At the PBE0 level, ordered Sn₀.₇₅Si₀.₂₅O₂ (Cmmm, no. 65) shows a theoretical direct gap Eg,dir of 3.777 eV.
According to AM05, cubic K2SnBr6 (Fm-3m) (+1.6% biaxial strain in the (001) plane) has a theoretical direct gap Eg,dir of 1.186 eV.
At the optB86b-vdW level, SSe₂Sn₆Te₃ (C2, no. 5) (fixed Pb₆SSe₂Te₃ cell) (remark: doubtful: the gap is so narrow that the bands may be crossed or inverted) shows a theoretical direct gap Eg,dir of 0.095 eV.
According to DFT (r2SCAN), InO₃Sc (R32, no. 155) has a theoretical direct gap Eg,dir of 3.604 eV.
According to MS2, AlInN₃Sc (P3m1, no. 156) (biaxially strained by +1% in the (0001) plane) has a theoretical direct gap Eg,dir of 2.676 eV.
According to HSEsol, mercury(I) tellurite (Pma2, no. 28) has a theoretical direct gap Eg,dir of 3.245 eV.
At the DFT-PBEsol level, N₄OSTi₄ (Cm, no. 8) (under +3.38% shear between [001] and [010]) shows a theoretical direct gap Eg,dir of 2.079 eV.
At the HSE06@PBE level, ordered Mg₀.₅Hg₀.₅Se (P6₃mc, no. 186) shows a theoretical direct gap Eg,dir of 0.980 eV.
At the DFT (r2SCAN) level, ordered W₀.₅Mo₀.₅Se₀.₅TeS₀.₅ (P3m1, no. 156) (biaxially strained by +0.5% in the (0001) plane) shows a theoretical direct gap Eg,dir of 0.852 eV.
According to DFT-PBEsol, zinc-blende aluminum phosphide has a theoretical direct gap Eg,dir of 3.123 eV. Measurements on it find a smallest direct gap of 3.62 eV (zincblende, 298 K).
According to LDA (VWN), hafnium disulfide (P3̄m1, no. 164) (fixed HfSe₂ cell) has a theoretical direct gap Eg,dir of 1.774 eV.
At the HSEsol level, Al₂N₄ScY (P2/m, no. 10) (biaxially strained by -0.5% in the (001) plane) shows a theoretical direct gap Eg,dir of 1.645 eV.
According to hybrid DFT (HSE06), Hf₃O₈Sn (P4̄m2, no. 115) has a theoretical direct gap Eg,dir of 4.189 eV.
According to GW (G0W0 from LDA), argutite (germanium dioxide) (at p = 5 GPa) has a theoretical direct gap Eg,dir of 3.991 eV. Experimentally, GeO2 (rutile, P42/mnm) at ambient pressure has a band gap of 4.68 eV (10 K, optical absorption).
At the rSCAN level, MgPbGe2N4 (Cm) shows a theoretical direct gap Eg,dir of 1.772 eV.
According to HSE06@PBE, aluminum tantalate (Cmmm, no. 65) (under +1.8% shear between [100] and [001]) has a theoretical direct gap Eg,dir of 3.741 eV.
According to GW (G0W0 from PBE), InScN2 (P-4m2) (+0.5% biaxial strain in the (001) plane) has a theoretical direct gap Eg,dir of 2.720 eV.
According to hybrid DFT (HSE06), wurtzite ZnTe (P63mc) has a theoretical direct gap Eg,dir of 2.041 eV. In experiments on ZnTe (P63mc), the band gap is 2.3 eV (nanostructure, micro-photoluminescence of single nanowires at room temperature).
According to rVV10, a sheet of hafnium diselenide has a theoretical direct gap Eg,dir of 1.462 eV.
At the DFT (r2SCAN) level, fluorite-type SiO2 (Fm-3m) shows a theoretical direct gap Eg,dir of 2.678 eV. Experiment gives SiO2 (P42/mnm) an optical gap of 8.75 eV (single crystal, 290 K, optical absorption threshold).
At the r2SCAN+D3(BJ) level, Bi5SbSe2Te7 (P3m1) shows a theoretical direct gap Eg,dir of 0.224 eV.
At the DFT-PBEsol level, Ge₁₁Si (P3m1, no. 156) (remark: doubtful: the gap is so narrow that the bands may be crossed or inverted) shows a theoretical direct gap Eg,dir of 0.100 eV.
At the DFT-PBE level, hexagonal lanthanum oxide (biaxially strained by +2% in the (0001) plane) shows a theoretical direct gap Eg,dir of 3.982 eV. Experiment gives La2O3 (C-form, Ia-3) an optical gap of 5.6 eV (film, onset of strong absorption, UV absorption edge).
At the PBE+D3 level, AlAsBN (P6̄m2, no. 187) shows a theoretical direct gap Eg,dir of 0.856 eV.
According to HSE06@PBE, tantalum pentoxide (Cm, no. 8) has a theoretical direct gap Eg,dir of 5.077 eV. In the lab, Ta2O5 (Amm2) shows a band gap of 4.0 eV (powder, diffuse reflectance).
According to DFT (LDA), ordered Li₄Si₀.₅Ge₀.₅O₄ (Amm2, no. 38) has a theoretical direct gap Eg,dir of 4.362 eV.
At the DFT (r2SCAN) level, Mo2SeTe3 (P3m1) shows a theoretical direct gap Eg,dir of 0.969 eV.
At the DFT-PBEsol level, wurtzite cadmium selenide shows a theoretical direct gap Eg,dir of 0.502 eV. As measured, it has a band gap of 1.74 eV (α, 298 K).
At the LDA (VWN) level, a sheet of SnBiSbSe4 shows a theoretical direct gap Eg,dir of 0.774 eV.
At the HSEsol level, a sheet of ClScTe (-1% uniaxial strain along the shortest lattice vector) shows a theoretical direct gap Eg,dir of 3.045 eV.
At the HSE06@PBE level, Al₃As₅In₃P (P3m1, no. 156) (biaxially strained by -1.5% in the (0001) plane) shows a theoretical direct gap Eg,dir of 1.368 eV.
According to hybrid DFT (HSE06), vacancy-ordered double perovskite potassium hexachlorotitanate (Fm3̄m, no. 225) has a theoretical direct gap Eg,dir of 3.462 eV.